According to DFT-PBEsol, cubic HfPtCo4 in #216 has a spin polarization around the Fermi energy of -63.91 % and a largest atomic spin magnetic moment of 1.395 Bohr magnetons.
At the MACE-MPA-0 (machine-learned potential) level, K2BiSbS2Te2 in Pm (3 + 3 superlattice) shows a formation energy of -0.66 eV atom⁻¹.
According to DFT-r2SCAN, tetragonal BaPbTi2O6 in #99 (1/1 superlattice) has an average volume per atom of 12.7 Å^3/atom.
At the MVS level, tetragonal Ti2MoCo in #123 shows a DOS within ~0.4 eV of EF of 0.795 states/eV per atom, a spin polarization around the Fermi energy of 1.77 % and a largest atomic spin magnetic moment of 1.091 Bohr magnetons.
According to DFT-PBEsol, tetragonal LaMnGa in #129 has a DOS within ~0.4 eV of EF of 1.028 states/eV per atom, a spin polarization around the Fermi energy of -30.80 % and a largest atomic spin magnetic moment of 2.543 Bohr magnetons.
According to r2SCAN+D3(BJ)-ATM, tetragonal Pt3Mg2In in #123 has a formation energy of -0.78 eV atom⁻¹.
At the DFT-r2SCAN level, tetragonal Cu3AsSe2S2 in #111 (2/2 superlattice) shows an average volume per atom of 19.8 Å^3/atom.
According to PET-OMat-S (machine-learned potential), orthorhombic Pt10SnPb in #51 (2/2 superlattice) has a formation energy of -0.12 eV atom⁻¹.
At the PET-MAD-S 1.6 (machine-learned potential) level, tetragonal CdPbAs2 in #122 shows an elastic stiffness c44 of 27.14 GPa, a largest normal-mode wavenumber at the simulation cell's Brillouin-zone center of 200.7 1/cm, a Poisson's ratio (Hill) of 0.326, a longitudinal wave velocity of the polycrystalline aggregate of 3.409 km/s, an aggregate shear-wave velocity VS of 1.731 km/s and an elastic Debye temperature θD of 186.2 K.
According to v2-sregTM, trigonal CVMo in #164 (2/2 superlattice) has a DOS within ~0.4 eV of EF of 0.517 states/eV per atom.
At the optPBE-vdW level, BaSrAu2As2 in P-6m2 (2 + 2 superlattice) shows a R at 589 nm of 50.44 %, a 589 nm refractive index of 4.209, an extinction coefficient at 589 nm of 2.615, a 193 nm refractive index of 1.577 and an extinction coefficient at 193 nm of 1.717.
According to DFT-HSE06, orthorhombic RbKNb2O6 in #38 (1/1 superlattice) has a formation energy of -2.61 eV atom⁻¹.
At the DFT-PBEsol level, Cr4CoRh in Pmma (2 + 2 superlattice) shows a total magnetic moment per atom of 0.04 μB per atom.
At the optPBE-vdW level, Co2LiGe in Fm-3m shows an average volume per atom of 11.1 Å^3/atom. Experimentally, it has a volume of 11.41 Å³/atom (diffraction).
According to HISS, a freestanding sheet of NiO2 (nickel(IV) oxide) (2L, θ = 180°, O atop O) has a theoretical lowest direct bandgap of 3.675 eV.
According to DFT-r2SCAN, orthorhombic CsScCdS3 in #63 has a strong-absorption edge at α = 10 × 10⁴ cm⁻¹ of 3.047 eV, a R at 589 nm of 19.21 %, a 589 nm refractive index of 2.560, an extinction coefficient at 589 nm of 0.000, a 193 nm refractive index of 1.869 and an extinction coefficient at 193 nm of 1.277.
According to PET-OMat-S (machine-learned potential), TaTiNb4Mo6 in Cmmm (2 + 2 superlattice) has an average volume per atom of 16.7 Å^3/atom.
At the DFT-r2SCAN level, SrCaNb2O6 in P4/mmm (2 + 2 superlattice) shows a theoretical electronic band gap of 0.00 eV.
At the DD-RSH-CAM level, trigonal K2ScInO4 in #164 (1/1 superlattice) shows a 50th-percentile optical transition energy of 11.35 eV.
According to optB86b-vdW, orthorhombic TaSi2 (tantalum disilicide) in #62 has a DOS within ~0.4 eV of EF of 0.431 states/eV per atom.
At the DFT-HSE06 level, monoclinic SrSb2 in #11 (remark: doubtful: it includes the strain energy of another functional's geometry) shows a formation energy of -0.75 eV atom⁻¹.
At the DFT (LDA) level, tetragonal Nb2Fe in #140 (remark: doubtful: it includes the strain energy of another functional's geometry) shows a formation energy of -0.09 eV atom⁻¹.
At the r2SCAN+rVV10 level, monoclinic Sc4Mn2Fe2Si3Ge in #6 (2/2 superlattice) shows a DOS within ~0.4 eV of EF of 0.644 states/eV per atom, a spin polarization around the Fermi energy of -16.86 % and a largest atomic spin magnetic moment of 3.522 Bohr magnetons.
According to DFT-PBEsol, hexagonal MnSe (manganese(II) selenide) in #194 (remark: not the ground state) has a total magnetic moment per atom of 1.93 μB per atom.